L12 Ni3Al was studied in BLYP, where its density of states within about 0.4 eV of the Fermi level equals 0.903 states/eV per atom, its spin polarisation near the Fermi level equals -25.24 % and its largest spin moment on one atom equals 0.250 μB. Measurements on it find an ordered moment of 0.075 μB (cubic Cu3Au type (L1_2), for Ni, magnetisation).
Within PBEsol, a (110) slab of Y5Te (~13 Å thick, outermost Y replaced by Sc) is found to have a work function of 3.03 eV.